First-principles data

With MACE-MPA-0 (machine-learned potential), we obtain for Zr₃Ge₃N₈ in #44 (+1% uniaxial strain along [001]) a strain energy per atom of 0.423 meV per atom and a stress along the uniaxial loading direction (positive for tension) of 1.029 GPa.

Calculations on HgZnSeTe in #160 (-3% uniaxial strain along [0001], other dimensions held) with DFT-PBE (remark: without LO-TO splitting) yield a top zone-centre optical mode of 207 cm-1.

Calculations on SrZrBi2 in R-3m with DFT-PBEsol yield a density of states within about 0.2 eV of the Fermi energy of 0.269 states/eV per atom and a Fermi velocity averaged over the Fermi surface of 5.683 10⁵ m/s.

With GW (G₀W₀@PBE), we obtain for ordered W₀.₅Mo₀.₅Se₂ in #187 (+2.4% biaxial strain in the (0001) plane, other dimensions held) a computed energy band gap of 1.2 eV. Measurements on W0.5Mo0.5Se2 (monolayer, P63/mmc) find an optical gap of 1.57 eV (monolayer, 300 K, photoluminescence).

Calculations on TaNbSe5 in I4mm with DFT-r2SCAN (remark: doubtful: it includes the strain energy of another functional's geometry) yield a formation energy per atom of -0.4 eV/atom.

With DFT-PBE, we obtain for Sn₃Ge₄Te₇ in #12 (+1.5% biaxial strain in the (010) plane) a strain energy per atom of 3.712 meV per atom and an average in-plane normal stress (+ tensile, − compressive) of 1.348 GPa.

With DFT-PBE, we obtain for Ba₄PbZr₅O₁₅ in #123 a V/N of 15 Å3/atom.

With PET-OMat-S (machine-learned potential), we obtain for CuAl in P4/mmm (remark: doubtful: it relaxed to a cell whose proportions differ from the given one's by over 8%) a bulk modulus K of 111 GPa.

Calculations on Cs₂Pb₂Cl₅Br in #65 with HSE06@PBE yield a computed energy band gap of 2.6 eV.

Calculations on Hg3ZnTe4 in P-4m2 (+1.2% biaxial strain in the (001) plane) with DFT (LDA) yield a lattice strain Δd/d0 of the (001) planes of -1.642 %.

Calculations on ZrAl3-type Pd₃In in #139 (started as I4/mmm (form 1)) with DFT-PBEsol (remark: doubtful) yield a density of states within about 0.2 eV of the Fermi energy of 0.369 states/eV per atom.

Calculations on β-Ge₃N₄ (-3.6% biaxial strain in the (0001) plane) with HSE06@PBE yield a computed energy band gap of 4.0 eV.